Ga3Co2Ti3 (space group P4/mmm) by DFT (r2SCAN) → largest atomic moment 1.08 μB, magnetisation 0.00 T, size of the spin polarisation at Fermi level 0.00 %, lead of parallel spins over the best other order -28 meV per magnetic atom
In7PdMg16Cu8Se32 (space group P1) by r2SCAN+rVV10 → largest atomic moment 0.77 μB, magnetisation 0.00 T, size of the spin polarisation at Fermi level 0.00 %, lead of parallel spins over the best other order -13 meV per magnetic atom
Ba16Hf7RuO32 (space group P4/mmm) by DFT (PBEsol) (remark: the magnetic order is undecided) → largest atomic moment 1.01 μB, magnetisation 0.03 T, lead of parallel spins over the best other order 0.0 meV per magnetic atom
PuCuAl (space group P-62m) by DFT (r2SCAN) → largest atomic moment 4.93 μB, magnetisation 0.00 T, size of the spin polarisation at Fermi level 0.00 %, lead of parallel spins over the best other order -27 meV per magnetic atom
V4Mn3LaO12 (space group Im-3) by r2SCAN+U → largest atomic moment 3.64 μB, magnetisation 1.11 T, lead of parallel spins over the best other order 21.1 meV per magnetic atom
Y27SiN26 (space group Fm-3m) by r2SCANh (remark: the magnetic order is undecided) → largest atomic moment 0.19 μB, magnetisation 0.01 T
MoGa15Cu16Se24S8 (space group P1) by DFT (r2SCAN) (remark: the magnetic order is undecided) → largest atomic moment 0.60 μB, magnetisation 0.01 T, lead of parallel spins over the best other order 0.0 meV per magnetic atom
Fe31Cu (space group Fm-3m) by DFT (r2SCAN) → largest atomic moment 2.84 μB, magnetisation 2.55 T, size of the spin polarisation at Fermi level 71 %, lead of parallel spins over the best other order 33 meV per magnetic atom
IrCa16Si7O32 (space group Cm) by DFT (r2SCAN) → largest atomic moment 0.96 μB, magnetisation 0.05 T
ZnMnIn4S8 (space group Cm) by r2SCAN+rVV10 → largest atomic moment 4.33 μB, magnetisation 0.00 T, lead of parallel spins over the best other order -9 meV per magnetic atom
Sc4FeAl3 (space group Im-3m) by DFT (r2SCAN) → largest atomic moment 2.23 μB, magnetisation 0.04 T, size of the spin polarisation at Fermi level 50 %, lead of parallel spins over the best other order 22 meV per magnetic atom
V5Mg8O16 (space group P1) by DFT (r2SCAN) → largest atomic moment 1.46 μB, magnetisation 0.04 T, lead of parallel spins over the best other order -16 meV per magnetic atom
CoBiO3 (space group Pnma) by r2SCAN+U → largest atomic moment 2.90 μB, magnetisation 0.00 T, lead of parallel spins over the best other order -40 meV per magnetic atom; vs experiment: CoBiO3 (tetragonal perovskite, P4mm): ordered moment 3.24 μB (for Co, 5 K, neutron powder diffraction)
tetragonal Fe2B (space group I4/mcm) by DFT (r2SCAN) → largest atomic moment 2.46 μB, magnetisation 1.97 T, size of the spin polarisation at Fermi level 58 %, lead of parallel spins over the best other order 164 meV per magnetic atom; vs experiment: ordered moment 1.9 μB (tetragonal CuAl2-type, for Fe), saturation magnetisation 1.51 T (293 K)
Ni3NaO5 (space group Pnma) by DFT (r2SCAN) → largest atomic moment 1.46 μB, magnetisation 0.00 T, lead of parallel spins over the best other order -31 meV per magnetic atom
NiCoSi (space group Pnma) by DFT (r2SCAN) (remark: the magnetic order is undecided) → largest atomic moment 1.16 μB, magnetisation 0.46 T, size of the spin polarisation at Fermi level 1 %, lead of parallel spins over the best other order 0.0 meV per magnetic atom